Re3PdSi4 in R3 | r2SCAN | formation energy: -0.29 eV/atom
tetragonal BiThO3F in P4/nmm | r2SCAN | formation energy: -3.03 eV/atom
KZnAuS2 in Cmme | r²SCAN+rVV10 | formation energy: -0.86 eV/atom
tetragonal SbPCl4F6 in P4/n | r²SCAN+D4 | formation energy: -1.88 eV/atom
trigonal BaIr2As2 in P3_221 | r²SCAN+rVV10 | formation energy: -0.71 eV/atom
Y3Fe4S8 in C2 | r2SCAN | formation energy: -1.30 eV/atom
orthorhombic TbNiGa2 in Cmmm | PBE | formation energy: -0.64 eV/atom
As2O3 in Fdd2 | r²SCAN+D4 | formation energy: -1.24 eV/atom; vs experimental value: As2O3 (P21/c): formation enthalpy = -654.7 kJ/mol (298.15 K, critical compilation of thermochemical measurements)